Crystal & Space group & System & Theory & Remark & Result & observed \\
\hline
Y₂GeSiO₇ & No. 6 & under biaxial strain of -1% in the (001) plane & MACE-MPA-0 (machine-learned potential) & - & energy relative to the unstrained structure 1.714 meV per atom; ⟨σ_∥⟩ (tension positive) -2.010 GPa & - \\
Mg₂GeO₄ & No. 227 & - & PBEsol & without LO-TO splitting & maximum zone-center phonon frequency (no LO-TO splitting) 743 cm^-1 & highest zone-centre phonon 777 cm⁻¹ (powder, Raman) \\
PbMg₂I₆ & No. 160 & - & LDA & - & electron band mass 0.52 m_0 & - \\
LiBiO3 & R-3c & - & BLYP & - & computed smallest valence-to-conduction band gap at the same k-point 0.649 eV & LiBiO3 (Pccn): band gap 1.63 eV \\
CdZnSSe & No. 156 & (112̄0)-plane biaxial strain: +3%, cell clamped out of plane & LDA & - & reciprocal of the direction-averaged inverse hole effective mass 0.234 m_0; energy relative to the unstrained structure 18.09 meV per atom; ⟨σ_∥⟩ (tension positive) 4.204 GPa & - \\
MnNi₂Si & No. 131 & - & PBEsol & not the ground state & computed E_g 0.0 eV & - \\
ordered Sn₀.₃₇₅Ge₀.₀₆₂₅Si₀.₅₆₂₅ & No. 160 & ε_[112̄0] = -1.5%, uniaxial & PBE & - & energy relative to the unstrained structure 1.773 meV per atom; σ (uniaxial, tension positive) -1.255 GPa & - \\
ordered PbTe₀.₅S₀.₅ & No. 46 & - & PBE & doubtful: it includes the strain energy of another functional's geometry & formation energy from the elements -0.3 eV per atom & - \\
AlB₅N₃P₃ & No. 38 & external pressure of 3 GPa & PBE+D3(BJ) & - & unit-cell edge length a 5.971 Å; lattice parameter b 2.774 Å; c-axis lattice parameter 16.08 Å; ρ 2.693 g/cm³; mean distance to the closest neighbouring atom 1.611 Å; shortest P–neighbor distance in the first coordination shell 1.754 Å & - \\
HfCoGa & No. 189 & under biaxial strain of -3% in the (101̄0) plane & LDA & - & DOS near E_F (about ±0.2 eV) 0.687 states/eV per atom & - \\
LaC₆ & No. 221 & - & PET-MAD-S 1.6 (machine-learned potential) & - & atomic volume 9 Å³ per atom & - \\
Zr₂WMoS₈ & No. 156 & external pressure of 1 GPa & vdW-DF-C09 & doubtful & DOS near E_F (about ±0.4 eV) 0.165 states/eV per atom & - \\
Fe & No. 139 & - & r2SCAN & - & net magnetization 0.0 μB/atom & Fe (bct, I4/mmm): saturation moment per atom 2.2 μB (40 K, 0.8 nm film on MgO(001), Au capped, polarised neutron reflection) \\
ordered PbS₀.₂Te₀.₈ & No. 139 & ε_[100] = -1.5%, uniaxial & GFN1-xTB (tight binding) & - & energy relative to the unstrained structure 0.479 meV per atom; σ (uniaxial, tension positive) -0.439 GPa & - \\
MgTiGeO₅ & No. 38 & (100)-plane biaxial strain: +4.5%, cell clamped out of plane & rigid-ion Morse (force field) & - & energy relative to the unstrained structure 53.48 meV per atom; ⟨σ_∥⟩ (tension positive) 14.77 GPa & - \\
TiMoN₂ & No. 123 & - & r2SCAN & doubtful: it includes the strain energy of another functional's geometry & formation energy from the elements -1.1 eV per atom & - \\
Ga₃PAs₂ & No. 156 & under biaxial strain of +0.5% in the (0001) plane & PBE & - & unit-cell edge length a 4.025 Å; c-axis lattice parameter 9.790 Å; ρ 4.714 g/cm³; mean distance to the closest neighbouring atom 2.439 Å; shortest P–neighbor distance in the first coordination shell 2.389 Å; first-shell P bond distance (max.) 2.441 Å & - \\
Cd4SbB3O10 & Cm & - & HSE06@PBE & - & computed E_g 2.8 eV & - \\
CoNiSi & No. 216 & - & r2SCAN & - & DOS near E_F (about ±0.2 eV) 1.148 states/eV per atom; average electron speed at the Fermi level 2.678 10⁵ m/s; spin polarisation of the electronic states near the Fermi level -63.72 %; largest single-site spin moment (m_max) 1.730 Bohr magnetons & - \\
Li2Zn3Te4 & P-43m & +1.6% biaxial strain in the (111) plane & PBEsol & - & atomic volume 27 Å³ per atom & - \\
Pb₄SeSTe₂ & No. 10 & - & MACE-MPA-0 (machine-learned potential) & - & formation energy from the elements -0.5 eV per atom & - \\
TiWC & No. 156 & under biaxial strain of -2% in the (101̄0) plane & PBEsol & - & computed E_g 0.0 eV & - \\
ReFePt₂ & No. 47 & - & PET-OMat-S (machine-learned potential) & not the ground state & bulk modulus B 241 GPa & - \\
YInGa2Al2P6 & Cm & -0.8% biaxial strain in the (010) plane & PBEsol & - & atomic volume 22 Å³ per atom & - \\